Computed values

| formula | space group | case | method | remark | result | experiment |
|---|---|---|---|---|---|---|
| C₅Si₄Sn | I4̄ | neutral antisite C on the Si sublattice (C_Si), 40-atom supercell | PBE0@PBE | - | calculated widest gap near the Fermi level 3.103 eV; calculated gap between filled and empty levels 3.103 eV | - |
| C₂MgY₂ | P6̄m2 | - | DFT (LDA) | - | calculated band gap 0.0 eV | - |
| HfPtSi | Pnma | - | DFT-r2SCAN | doubtful: it includes the strain energy of another functional's geometry | formation energy -1.1 eV per atom | - |
| Ca₂Cl₂CuO₂ | I4/mmm | - | DFT-PBE | - | formation energy -2.2 eV per atom | - |
| As₂LaRu₂ | I4/mmm | - | DFT-PBEsol | - | volume 18 Å³ per atom | - |
| B2 CuY | - | - | DFT-PBEsol | - | volume 20 Å³ per atom | - |
| tetragonal C₂La(110) slab | - | 11.0 Å thin film | DFT-PBEsol | - | work function 2.5 eV | - |
| Al₂Y | Fd3̄m | - | BLYP | - | density of states within about 0.4 eV of the Fermi level 0.526 states/eV per atom | - |
| Si₃Sn(112̄0) slab | P3m1 | H-terminated 8.0 Å slab | DFT-r2SCAN | - | calculated smallest direct gap 2.150 eV | - |
| orthorhombic GeSe | - | two-dimensional crystal, 1L nanosheet | rSCAN | - | ionization energy 4.7 eV | GeSe (orthorhombic layered, Pnma): ionisation energy = 5.48 eV (XPS) |
| Ge2BiSbTe5 | Cm | (010) surface, 12.3 Å film | DFT-r2SCAN | - | electron affinity 4.1 eV | - |
| pyrite-type P₂Si(001) slab | Pa3̄ | 8.5 Å thin film | DFT-PBE | - | density of states within about 0.2 eV of the Fermi level 0.083 states/eV per atom | - |
| AlGa₂Sb₃ | P3m1 | - | HSE06@PBE | - | calculated smallest direct gap 0.854 eV | - |
| PdSSe | Pca2₁ | - | DFT-PBEsol | - | volume 20 Å³ per atom | - |
| Hg5Se4Te | I-4m2 | (100) surface, 6.6 Å film | DFT-PBEsol | - | electron affinity 4.6 eV | - |
| S₂Te₆Ti₃W | - | two-dimensional crystal | DFT-r2SCAN | doubtful: it includes the strain energy of another functional's geometry | energy of mixing from W2Te3S and Ti2Te3S as such sheets 22.97 meV/atom | - |
| NiAs-type MgTe | - | - | DFT-PBEsol | - | volume 26 Å³ per atom | MgTe (P63mc): volume = 32.42 Å³/atom (diffraction) |
| CTa | P3m1 | neutral missing C atom (V_C) (site 1 of 5), carbon-rich, 30 atoms/cell | LAK | doubtful: it includes the strain energy of another functional's geometry | formation energy 1.6 eV | - |
| cotunnite (Cl₂Pb) | - | - | PBE0 | - | calculated widest gap near the Fermi level 5.553 eV; calculated gap between filled and empty levels 5.553 eV | band gap = 4.86 eV (probably a direct gap, at an unstated temperature, from optical spectra, on microcrystals embedded in NaCl) |
| MoN₃W₂ | P6̄m2 | - | DFT-r2SCAN | - | density of states within about 0.4 eV of the Fermi level 0.515 states/eV per atom | - |
| N₅ScV₄ | P4/mmm | neutral missing vanadium atom (Va_V), 30-atom supercell | DFT (LDA) | - | density of states within about 0.4 eV of the Fermi level 0.558 states/eV per atom; net spin moment of the cell 0.005 μB; largest spin moment on one atom 0.002 μB | - |
| CuMnSe₂ | R3̄m | - | DFT-PBE | - | lattice constant a 3.713 Å; lattice constant c 18.19 Å; density 6.340 g/cm³; mean distance to the nearest neighbour 2.625 Å; shortest distance between two atoms 2.624 Å | - |
| cubic CdTe | - | - | DFT-PBEsol | - | highest zone-centre vibration of the computed cell 147.9 cm⁻¹ | - |
| C₄MoTa₂W | Amm2 | neutral missing Ta atom (V_Ta) (site 1 of 2), relative to the pure elements, supercell of 24 atoms | DFT-r2SCAN | - | formation energy 4.8 eV | - |